We ran hybrid DFT (HSE06) on Sc2GeTe4 in C2/m, No. 12 and found that its volume is 29.9 Å³ per atom.

When C6H8N2O2 in P21/c, No. 14 is calculated with r2SCAN+D3(BJ)+SOC, the volume is 8.4 Å³ per atom. Measurements on it find a volume of 9.13 Å³/atom (100 K, diffraction).

We ran SevenNet-l3i5 (machine-learned potential) on Pt10NbTi in C2/m, No. 12 and found that its volume is 15.7 Å³ per atom.

We ran PET-MAD-S 1.6 (machine-learned potential) on Mg2TaTi3C2 in P3m1, No. 156 and found that its volume is 15.2 Å³ per atom.

We ran DFT (PBEsol) on Cd5S4Se in I4/m and found that its volume is 20.1 Å³ per atom.

When CuSrTeO6 in P312, No. 149 is calculated with DFT (PBEsol), the volume is 13.5 Å³ per atom.

When MoFe4Au in F-43m (-2% biaxial strain in the (001) plane) is calculated with DFT (r2SCAN) (remark: doubtful), the volume is 12.9 Å³ per atom.

We ran MACE-MPA-0 (machine-learned potential) on La2AsBi in P4/mmm, No. 123 and found that its volume is 33.4 Å³ per atom.